Computed values

At the PET-OMat-S (machine-learned potential) level, GaAl3P2Sb2 in Cm, monoclinic shows a Voigt–Reuss–Hill shear modulus of 32.67 GPa, a VRH Young's modulus of 82.67 GPa, a highest Γ-point phonon frequency of the simulation cell of 405.2 cm⁻¹, a ν_VRH of 0.265, an empirically predicted hardness HV of 4.933 GPa and an aggregate compressional wave velocity VP of 5.216 km/s.

According to DFT-r2SCAN, Ti_{Zr} in ZrTaV2Ge2 in P4mm, tetragonal (1 in every 4 substituted) has a substitution energy E_sub of 0.34 eV.

According to DFT-r2SCAN, a (10-10)-oriented ReB2-type RuB2 surface in P6_3/mmc, hexagonal (d_slab = 7.5 Å) (remark: doubtful) has a N(E) within ~0.2 eV of EF of 0.274 states/eV per atom.

According to DFT-PBEsol, CaCu3 in R-3m (remark: without LO-TO splitting) has a maximum zone-center phonon frequency (no LO-TO splitting) of 248 cm⁻¹.

According to optB88-vdW, the (001) surface of CaScCuSe3 in P21/m (16.9 Å film) (remark: doubtful: it includes the strain energy of another functional's geometry) has a surface energy per unit area of 0.54 J m⁻².

At the r2SCAN+SOC level, Hf5NbRu6 in Immm shows a N(E) within ~0.4 eV of EF of 0.452 states/eV per atom.

At the HSE12 level, a (001)-oriented RhGa4 surface in P-42_1c, tetragonal (d_slab = 13.0 Å) shows a workfunction of 4.56 eV.

According to DFT (LDA), the (110) surface of CaPtAs in Pmc21 (7.8 Å film) has a conduction band minimum below the vacuum level of 3.63 eV.

At the DFT-r2SCAN level, La6AsP2Se3 in C2/m, monoclinic shows a N(E) within ~0.4 eV of EF of 0.387 states/eV per atom.

According to vdW-DF2, a (110) film of TiRh8 (about 11 Å thick ({100} on the underlying cubic axes), with Pd for the outermost Rh) has a N(E) within ~0.2 eV of EF of 1.073 states/eV per atom.

According to N12, Pd2CoNi3Sn8 in P1, triclinic (remark: doubtful: it includes the strain energy of another functional's geometry) has a formation energy of -0.41 eV per atom.

At the r2SCAN+SOC level, As_{Ge} in MgAu6Ge in P4/mmm, tetragonal (1 in every 4 substituted) shows a N(E) within ~0.4 eV of EF of 0.333 states/eV per atom.

At the DFT-r2SCAN level, neutral V_{Si} (site 1 of 2) in ordered Ge0.7Si0.3 in I-4m2, tetragonal (supercell size: 50 atoms) shows an average outward displacement of the defect's nearest neighbors of -0.144 Å and a maximum atomic displacement in the host lattice of 0.154 Å.

At the DFT (LDA) level, a neutral Pb interstitial in IrCoPbO6 in P312 (27-atom cell) shows a N(E) within ~0.4 eV of EF of 0.516 states/eV per atom.

According to DFT-HSE06, Pb3CdSn3Te7 in P1 has a calculated largest spacing between adjacent energy levels near the Fermi level of 0.611 eV and a calculated occupied-unoccupied gap of 0.611 eV.

At the DFT-r2SCAN level, the (110) surface of Rh8Co in I4/mmm (11.3 Å film) (remark: not the ground state) shows a N(E) within ~0.2 eV of EF of 1.418 states/eV per atom, a degree of spin polarisation around EF of 0.57 % and a maximum atom-resolved spin moment of 2.289 Bohr magnetons.

At the r2SCAN+rVV10 level, Mo_{Pt} in tetragonal PtS (1 in every 16 substituted) (remark: doubtful: the cell's symmetry or starting geometry may have kept it from a lower structure) shows a substitution energy E_sub of 2.36 eV.

At the r2SCAN+rVV10 level, As_{Se} in PbSe2 in I4/mcm, tetragonal (1 in every 16 substituted) shows a calculated occupied-unoccupied gap of 0.000 eV.

At the DFT-HSE06 level, B_{C} (site 2 of 7) in Sn2Si6C7Ge in Cm, monoclinic (1 in every 14 substituted) (remark: doubtful: the cell isn't fully relaxed) shows a substitution energy E_sub of -0.01 eV.

At the r2SCAN-L level, Li_{Nb} in monoclinic wolframite ScNbO4 (1 in every 4 substituted) (remark: doubtful) shows a calculated largest spacing between adjacent energy levels near the Fermi level of 2.381 eV. Experimentally, undoped ScNbO4 (monoclinic wolframite-type, P2/c) has a band gap of 4.8 eV (powder, UV-vis diffuse reflectance).

According to DFT-PBEsol, the (110) surface of YTaIr2Sb2 in Pmn21 (12.0 Å film) has a surface energy per unit area of 1.93 J m⁻².

At the DFT-PBEsol level, Y3Ni2Ag3 in P-62m, hexagonal shows a volume of 19.6 A^3/atom.

At the DFT-r2SCAN level, Ca_{Y} in Y2WO6 in P4_2/mnm, tetragonal (1 in every 8 substituted) shows a lattice constant a of 4.976 Å, a cell length c of 9.936 Å, a mean distance between the dopant and its 6 nearest neighbours of 2.322 Å and a relative variation of the volume per atom of 0.715 %.

According to HISS, neutral V_{Sc} in Sc2SbTe in R-3m, rhombohedral (supercell size: 28 atoms) has a N(E) within ~0.4 eV of EF of 0.314 states/eV per atom.

At the DFT-r2SCAN level, layered perovskite Sr2RuO4 in I4/mmm, tetragonal shows a volume of 13.6 A^3/atom. In experiments on Sr2RuO4 (I4/mmm), the volume is 13.63 Å³/atom (295 K, diffraction).

At the r2SCAN+D3(BJ)-ATM level, neutral V_{K} (site 1 of 2) in K2YBiS4 in P2/m, monoclinic (supercell size: 32 atoms, reference: pure elements) shows a formation energy E_f of 3.64 eV.

According to AM05, Ga_{Ag} in CuAl2-type AgIn2 (1 in every 8 substituted) has a N(E) within ~0.4 eV of EF of 0.368 states/eV per atom.

At the BLYP level, a (001)-oriented CoPd2 surface in Immm, orthorhombic (d_slab = 16.2 Å) shows a workfunction of 4.20 eV.

At the PET-MAD-S 1.6 (machine-learned potential) level, Hg2Sn4TeSSe4 in Cmmm, orthorhombic shows a highest Γ-point phonon frequency of the simulation cell of 154.1 cm⁻¹.

At the r2SCAN+SOC level, a (010)-oriented TaNb2W2Mo surface in Amm2, orthorhombic (d_slab = 4.5 Å) shows a N(E) within ~0.2 eV of EF of 1.182 states/eV per atom.

At the PET-OMAD-S (machine-learned potential) level, ordered HfIn0.5Al0.5 in P4/mmm, tetragonal shows a Voigt–Reuss–Hill shear modulus of 56.95 GPa, a VRH Young's modulus of 145.0 GPa, an elastic constant C11 of 180.1 GPa, an elastic constant C12 of 71.70 GPa, an elastic constant C13 of 73.63 GPa and an elastic constant C33 of 162.7 GPa.

According to DFT-r2SCAN, neutral V_{Ge} (site 1 of 2) in ordered Si0.5Ge0.375Sn0.125 in Pmm2, orthorhombic (supercell size: 32 atoms) (remark: doubtful) has a M_tot per cell of 0.369 Bohr magnetons and a maximum atom-resolved spin moment of 0.185 Bohr magnetons.